{"formula": "gallium antimonide-I", "xc": "B3PW91", "calculated lowest direct band-gap energy E_dir [eV]": 0.623, "experiment": "band gap = 0.7 eV (zincblende, 300 K)"}
{"formula": "LaYS3 (lanthanum yttrium sulfide)", "sg": "P3m1, no. 156", "case": "+1% uniaxial strain along [11-20], other dimensions held", "xc": "rSCAN", "calculated lowest direct band-gap energy E_dir [eV]": 2.473, "experiment": "unstrained LaYS3 (P21/m): band gap = 2.0 eV (at an unstated temperature)"}
{"formula": "In3P2As", "sg": "P3m1, no. 156", "xc": "HSE06@PBE", "calculated lowest direct band-gap energy E_dir [eV]": 0.870}
{"formula": "NaLiP2F12", "sg": "R-3m", "xc": "HSE06@PBE", "calculated lowest direct band-gap energy E_dir [eV]": 9.598}
{"formula": "SnGeBi4Te8", "case": "sheet", "xc": "PBE", "calculated lowest direct band-gap energy E_dir [eV]": 0.986}
{"formula": "HfGeO4 (hafnium germanate)", "sg": "P-4m2, no. 115", "case": "on the lattice of HfTiO4", "xc": "r2SCAN", "calculated lowest direct band-gap energy E_dir [eV]": 1.338}
{"formula": "Sr2TiSnO6", "sg": "P4/mmm", "case": "at 8 GPa", "xc": "GW (G0W0@PBE)", "calculated lowest direct band-gap energy E_dir [eV]": 5.008}
{"formula": "Se (selenium)", "sg": "P3121, no. 152", "xc": "HSE06", "calculated lowest direct band-gap energy E_dir [eV]": 1.179, "experiment": "smallest direct gap = 1.95 eV (at an unstated temperature)"}
{"formula": "cubic rubidium germanium bromide", "xc": "TPSS", "calculated lowest direct band-gap energy E_dir [eV]": 0.754}
{"formula": "cubic potassium hexachlorostannate", "sg": "Fm-3m, no. 225", "case": "+1.5% biaxial strain in the (001) plane", "xc": "HSE06", "calculated lowest direct band-gap energy E_dir [eV]": 3.763}
{"formula": "InTeI", "case": "sheet, +3% uniaxial strain along a shortest lattice vector, other dimensions held", "xc": "HSE06@PBE", "calculated lowest direct band-gap energy E_dir [eV]": 2.636}
{"formula": "ordered In0.5Ga0.5P", "sg": "P3m1, no. 156", "case": "at 6 GPa", "xc": "GW (G0W0@PBE)", "calculated lowest direct band-gap energy E_dir [eV]": 1.581, "experiment": "In0.5Ga0.5P (alloy, F-43m) at ambient pressure: band gap = 1.9 eV (298 K, direct, random alloy (disordered Ga/In))"}
{"formula": "Ga5AlN6", "sg": "Pm, no. 6", "xc": "HSE06@PBE", "calculated lowest direct band-gap energy E_dir [eV]": 3.376}
{"formula": "MgCd2SSe2", "sg": "Imm2", "case": "-3.6% biaxial strain in the (001) plane", "xc": "HSE03", "calculated lowest direct band-gap energy E_dir [eV]": 1.901}
{"formula": "beta-Mg3As2", "sg": "P-3m1", "xc": "WC", "calculated lowest direct band-gap energy E_dir [eV]": 0.910, "experiment": "Mg3As2 (cubic, Ia-3): band gap = 2.6 eV"}
{"formula": "rutile-type zirconia", "xc": "PBE", "calculated lowest direct band-gap energy E_dir [eV]": 3.565, "experiment": "ZrO2 (monoclinic, P21/c): smallest direct gap = 5.3 eV (electron energy loss spectroscopy)"}
{"formula": "SnGeSi2O8", "sg": "P3, no. 143", "xc": "PBEsol", "calculated lowest direct band-gap energy E_dir [eV]": 2.954}
{"formula": "alpha-quartz silica", "xc": "HSE06", "calculated lowest direct band-gap energy E_dir [eV]": 7.876, "experiment": "SiO2 (P42/mnm): optical gap = 8.75 eV (single crystal, 290 K, optical absorption threshold)"}
{"formula": "Ba2CaWO6 (barium calcium tungstate)", "sg": "Fm-3m, no. 225", "case": "-0.8% biaxial strain in the (001) plane", "xc": "LDA", "calculated lowest direct band-gap energy E_dir [eV]": 2.818, "experiment": "unstrained Ba2CaWO6 (I4/m): band gap = 3.6 eV (powder, diffuse reflectance)"}
{"formula": "ordered Cd0.5Zn0.5S", "sg": "P3m1, no. 156", "case": "+3% biaxial strain in the (11-20) plane", "xc": "LDA", "calculated lowest direct band-gap energy E_dir [eV]": 1.095}
{"formula": "ordered Hf0.8Zr0.2S2", "case": "sheet", "xc": "PBE", "calculated lowest direct band-gap energy E_dir [eV]": 1.179}
{"formula": "ordered Ta0.75Nb0.25N", "sg": "C2, no. 5", "case": "+3.38% shear strain between [010] and [100]", "xc": "r2SCAN", "calculated lowest direct band-gap energy E_dir [eV]": 0.904}
{"formula": "LuGaO3", "sg": "P63/mmc, no. 194", "case": "+1% biaxial strain in the (0001) plane, other dimensions held", "xc": "HSE06@PBE", "calculated lowest direct band-gap energy E_dir [eV]": 4.575}
{"formula": "TiWO5", "sg": "Pm, no. 6", "case": "at 5 GPa", "xc": "SCAN", "calculated lowest direct band-gap energy E_dir [eV]": 1.733}
{"formula": "HgZnPI", "sg": "Pmm2, no. 25", "xc": "PBEsol", "calculated lowest direct band-gap energy E_dir [eV]": 1.156}
{"formula": "ordered Sn0.5Ge0.5O2", "sg": "P21/c, no. 14", "case": "+1.6% biaxial strain in the (001) plane, other dimensions held", "xc": "PBEsol", "calculated lowest direct band-gap energy E_dir [eV]": 0.616}
{"formula": "LiFeN", "sg": "P63mc, no. 186", "xc": "HSE06", "calculated lowest direct band-gap energy E_dir [eV]": 1.514}
{"formula": "PbSnO3 (lead metastannate)", "sg": "P4mm, no. 99", "xc": "PBE", "calculated lowest direct band-gap energy E_dir [eV]": 1.733, "experiment": "PbSnO3 (Fd-3m): band gap = 2.8 eV (powder, UV-vis diffuse reflectance)"}
{"formula": "WMoS3Se", "sg": "P3m1", "xc": "LDA", "calculated lowest direct band-gap energy E_dir [eV]": 1.141}
{"formula": "S (sulfur)", "sg": "P3221, no. 154", "case": "+3% uniaxial strain along [1-100]", "xc": "PBE", "calculated lowest direct band-gap energy E_dir [eV]": 2.097}
{"formula": "Na2Li2OSe", "sg": "R3m", "case": "at 12 GPa", "xc": "PBEsol", "calculated lowest direct band-gap energy E_dir [eV]": 2.216}
{"formula": "InGa2P3", "sg": "I-4m2", "xc": "PBEsol", "calculated lowest direct band-gap energy E_dir [eV]": 1.149}